Crystal; Symmetry; Case; Functional; Remark; Average volume per atom [Å³ per atom]; observed
rhombohedral PtCoO2; No. 166; +3% axial strain in the [0001] direction; AM05; -; 10.2; -
rhombohedral AuInSe2; No. 166; -; DFT (LDA); -; 26.4; -
tetragonal ScTaMn4; No. 123; -; DFT (PBEsol); -; 13.4; -
hexagonal LuNi3Si2; No. 191; -; DFT (PBEsol); -; 13.3; -
rhombohedral Ti2Ag5; No. 166; at 12 gigapascals; PET-OMat-S (machine-learned potential); -; 16.0; -
tetragonal Sc4ZrAu; No. 123; -; DFT (r2SCAN); -; 23.0; -
orthorhombic In2S2Te; No. 71; -; TM; -; 26.5; -
orthorhombic HoSCl; No. 59; +0.75% axial strain in the [001] direction; rev-vdW-DF2; -; 26.3; -
beta-tellurium(IV) oxide; -; (001) biaxial strain, ε = -1.5%; r2SCAN+D3(BJ); -; 15.0; unstrained TeO2 (Pbca): volume = 15.36 Å³/atom (diffraction)
monoclinic V3Co2; No. 15; -; DFT (r2SCAN); -; 11.9; -
orthorhombic Zn3GeS4; No. 25; -; hybrid DFT (HSE06); -; 21.8; -
tetragonal gallium monoselenide; No. 139; -; r2SCAN-L; -; 20.6; GaSe (P63/mmc): volume = 24.13 Å³/atom (diffraction)
trigonal Co5Al3; No. 156; -; DFT (PBEsol); -; 11.8; -
B19 VPt; -; at 2.5 gigapascals; mBEEF; -; 13.5; VPt (P4/mmm) at ambient pressure: volume = 14.08 Å³/atom (diffraction)
C10H2I2O2S2; P21/c; at 6 GPa; CHGNet 0.3.0+D3(BJ) (machine-learned potential); -; 11.8; C10H2I2O2S2 (P21/c) at ambient pressure: volume = 16.37 Å³/atom (93 K, diffraction)
triclinic C4Cl4S3; No. 2; at 1 gigapascals; r2SCAN+D3(BJ); -; 19.3; C4Cl4S3 (P-1) at ambient pressure: volume = 21.18 Å³/atom (180 K, diffraction)
wurtzite zinc monoselenide; -; -0.75% axial strain in the [1-100] direction; Stillinger-Weber (force field); -; 22.7; unstrained ZnSe (P63mc): volume = 22.39 Å³/atom (diffraction)
hexagonal LaCu2Ga; No. 194; -; BEEF-vdW; -; 20.1; -
orthorhombic ordered Sc4As0.5P0.5Bi3; No. 71; (100) biaxial strain, ε = +0.5%; BEEF-vdW; -; 25.9; -
orthorhombic RbAg2TlSe2; No. 51; -; DFT (PBEsol); -; 26.9; -
tetragonal Co4AgRu5; No. 123; -2% axial strain in the [100] direction; DFT (r2SCAN); doubtful; 12.7; -
monoclinic SrGe2I6; No. 12; (001) biaxial strain, ε = -2%; rev-vdW-DF2; -; 38.5; -
filled skutterudite LaRu4Sb12; -; -; DFT (r2SCAN); -; 23.9; -
tetragonal MgCoGe; No. 129; -; DFT (r2SCAN); -; 15.2; -
cubic UV2; No. 227; +3% axial strain in the [001] direction; PBEsol+SOC; -; 15.8; -
orthorhombic Y2AuCu; No. 26; -; hybrid DFT (HSE06); -; 23.1; -
monoclinic Sr3Zn4Si2; No. 12; (001) biaxial strain, ε = +2.25%; DFT (r2SCAN); -; 25.0; -
tetragonal LuNi2Ge2; No. 139; -; DFT (r2SCAN); -; 15.4; -
orthorhombic Mn5Fe; No. 65; -; DFT (r2SCAN); doubtful: two programs disagree under PBEsol; 14.9; -
tetragonal V4O5; No. 87; -; DFT (r2SCAN); -; 10.5; -
hexagonal ScAl2B6; No. 191; -; vdW-DF3-opt2; -; 9.0; -
orthorhombic cadmium diphosphide; No. 33; at 1 gigapascals; DFT (r2SCAN); -; 23.0; CdP2 (Pna21) at ambient pressure: volume = 23.07 Å³/atom (diffraction)